1. Sc16PtGa6Al9 (Fm-3m): DFT-r2SCAN volume 18.9 Å³ per atom
2. YCoTi2N4 (P21/m, no. 11): DFT-r2SCAN volume 10.2 Å³ per atom
3. Mo4B (Cmcm, no. 63): DFT-r2SCAN volume 13.8 Å³ per atom
4. CuSc3O5 (P63/mmc, no. 194): DFT-r2SCAN volume 11.0 Å³ per atom
5. Na3LaBi2Se6 (C2/m, no. 12): r2SCAN+rVV10 volume 26.9 Å³ per atom
6. Ti3WN6 (C2/m, no. 12): DFT-r2SCAN volume 11.0 Å³ per atom
7. Ni6Ir (C2, no. 5), no spin: DFT-r2SCAN volume 11.0 Å³ per atom
8. Sr2Sc2O5 (Pbam, no. 55): DFT-r2SCAN volume 14.3 Å³ per atom
9. Fe2SnGe (P6/mmm): DFT-r2SCAN volume 16.4 Å³ per atom
10. HgCd3Te4 (P-43m, no. 215): r2SCAN+rVV10 volume 34.7 Å³ per atom
11. Ba2LaTi3H3O6 (P63/mmc), no spin: DFT-r2SCAN volume 12.9 Å³ per atom
12. CuGeTe2 (I-42d, no. 122): DFT-r2SCAN volume 29.3 Å³ per atom
13. PbPo (Fm-3m, no. 225): r2SCAN+rVV10 volume 36.2 Å³ per atom; vs expt.: volume 35.77 Å³/atom (diffraction)
14. Mn2HfSi2O9 (Cm, no. 8): r2SCAN+U+rVV10 volume 11.8 Å³ per atom
15. TbTiVN4 (Pnma): DFT-r2SCAN volume 10.8 Å³ per atom
16. Ag2MnCO2F6 (P-1, no. 2): DFT-r2SCAN volume 15.4 Å³ per atom